First-principles data

r2SCAN gives the (10-10) surface of Mg3La3IrPd2 (P-62m) (13.0 Å film) (remark: doubtful: it includes the strain energy of another functional's geometry) a surface energy γ of 0.97 J m-2. PBEsol predicts that the (010) surface of InAl2P2As (Cm) (6.0 Å film) has a surface energy γ of 0.87 J m-2. PET-MAD-S 1.6 (machine-learned potential) predicts that Sn substituting for Ga (site 2 of 3) in Sr2Rh3PtGa4 (P-4m2) (1 in 16) has a substitutional energy of 0.26 eV. HSEsol predicts that the (11-20) face of NaLiBe₂P₂ (P-3m1) (9.1 Å thick layer) has an electron affinity (EA) of 3.01 eV. LDA gives the (0 0 1) face of In₄Bi (C2/m) (16.5 Å thick layer) a work function of 4.00 eV. r2SCAN predicts that Li substituting for Zn in NbIrZn (P-62m) (site fraction 1/9) has a lattice parameter a of 7.423 Å, a cell length c of 2.865 Å, a mean distance between the dopant and its 12 nearest neighbours of 2.771 Å and a volumetric strain based on volume per atom of -0.304 %. PBEsol gives SrCu₂Se₂ (P-3m1) an average electron effective mass of 0.08 m₀. optB88-vdW predicts that a neutral N antisite on the Cl site in BaN₃Cl (P2₁/m) (relative to the pure elements, supercell of 30 atoms) (remark: doubtful: it includes the strain energy of another functional's geometry) has an energy of formation of 6.36 eV. PBEsol predicts that the (001) surface of Ti5C4O (Immm) (22.8 Å film) has a surface energy γ of 3.71 J m-2. LDA predicts that the (0 1 0) face of Ag₃GaAl₂ (Pmmn) (4.4 Å thick layer) (remark: doubtful: it includes the strain energy of another functional's geometry) has a surface energy γ of 1.27 J m-2. PBEsol predicts that ordered W₀.₅Mo₀.₅Al (P4mm) has a density of states N(E) averaged over approximately EF ± 0.2 eV of 0.474 states/eV per atom, a Fermi velocity averaged over the Fermi surface of 4.542 10⁵ m/s, an arithmetic mean of the Voigt and Reuss shear moduli of 111.0 GPa, an E_Hill of 277.8 GPa, a C11 of 308.3 GPa and a C12 of 120.2 GPa. r2SCAN gives the (0 1 0) face of TiCoAl₄ (Amm2) (7.8 Å thick layer) an average nearest-neighbor distance of 2.498 Å, an extent of the slab's atomic coordinates along the surface normal of 6.303 Å and a smallest interatomic separation of 2.328 Å. r2SCAN gives the (1 1 0) face of Cs₅AgBr₄ (I4/mmm) (3.6 Å thick layer) a surface energy γ of 0.10 J m-2. r2SCAN gives a neutral Pd antisite on the Mg site in MgPtPdAg (Pmmm) (periodic cell with 32 atoms) a mean outward displacement of first-shell atoms from the defect site of -0.003 Å and a maximum atomic displacement in the host lattice of 0.026 Å. r2SCAN predicts that Si substituting for Al in H6AlO4I (C2/c) (1 in 4) has a lattice parameter a of 9.623 Å, a cell length c of 5.133 Å, a mean distance between the dopant and its 6 nearest neighbours of 1.791 Å and a volumetric strain based on volume per atom of -0.142 %. r2SCAN predicts that CaAuPb₂ (P4/nmm) has a lattice parameter a of 4.757 Å, a cell length c of 9.373 Å, a ρ of 10.20 g/cm³, an average nearest-neighbor distance of 3.127 Å and a mean bond length at the Au site for 12-fold coordination of 3.164 Å. AM05 predicts that a neutral Cd vacancy defect (site 3 of 3) in Cd₃ZnS₂Te₂ (P3m1) (relative to the pure elements, supercell of 32 atoms) (remark: doubtful: it includes the strain energy of another functional's geometry) has an energy of formation of 2.54 eV. PBEsol gives Ca₂Rh₆B (Fm-3m) a ν (Hill average) of 0.318, a vL (polycrystal) of 5.468 km s⁻¹, a vt (polycrystal) of 2.828 km s⁻¹ and an elastic Debye temperature θD of 385.1 K. HISS gives CdZn3S4 (R3m) a calculated direct band gap of 3.188 eV. In the lab, Cd0.25Zn0.75S (alloy, P63mc) shows a band gap of 3.2 eV (film, optical absorption). r2SCAN predicts that LiBa₄Sb₃O₁₂ (Im-3m) has a lattice parameter a of 8.239 Å. In the lab, it shows a = 8.217 Å. optB88-vdW gives a neutral native Pb interstitial in Pb₄CdS₅ (Immm) (periodic cell with 30 atoms) a calculated largest Eg near the Fermi energy of 0.313 eV and a calculated HOMO-LUMO gap of 0.313 eV. r2SCAN gives GdPd₂Si₂ (Fmmm) a compression modulus of 139 GPa. HSE06+D3(BJ) predicts that MoReS₄ (Pm) (remark: doubtful: it includes the strain energy of another functional's geometry) has a formation enthalpy of -0.79 eV/atom. MACE-MPA-0 (machine-learned potential) gives RuBiSb (P21/c) a compression modulus of 93 GPa. r2SCAN+D3(BJ) gives Y₆S₃Te₅Se (Cm) a ρ of 4.883 g/cm³, an average nearest-neighbor distance of 2.858 Å, a lattice parameter a of 7.321 Å, a cell length b of 12.68 Å, a cell length c of 10.16 Å and a β (conventional cell) of 103.9 deg. HSEsol gives the (11-20) face of RbScHgBr₆ (P312) (7.1 Å thick layer) (remark: doubtful: it includes the strain energy of another functional's geometry) a surface energy γ of 0.08 J m-2. PBEsol predicts that FeCo2Pt5Ni2 (P4/mmm) has a net spin moment of 0.97 μ_B/atom. HSE06 gives a neutral Lu vacancy (site 4 of 4) in Sr3Lu4O9 (R3) (32-atom cell, from the pure elements) (remark: doubtful: it includes the strain energy of another functional's geometry) an energy of formation of 14.02 eV. PBEsol gives a neutral native C interstitial in Y₆CSe₅ (C2/m) (periodic cell with 36 atoms) a density of states N(E) averaged over approximately EF ± 0.4 eV of 0.366 states/eV per atom. PBEsol predicts that Ba₂VO₄ (Fmmm) has a net spin moment of 0.11 μ_B/atom. PBEsol gives a (010) film of Y3FeAg (about 8 Å thick (on the ordered crystal's own axes), with Zn for the outermost Ag) a work function of 2.97 eV. r2SCAN gives a neutral Se antisite on the Hg site in HgZn₂Se₂Te (P3m1) (periodic cell with 24 atoms) a mean outward displacement of first-shell atoms from the defect site of -0.001 Å and a maximum atomic displacement in the host lattice of 0.553 Å.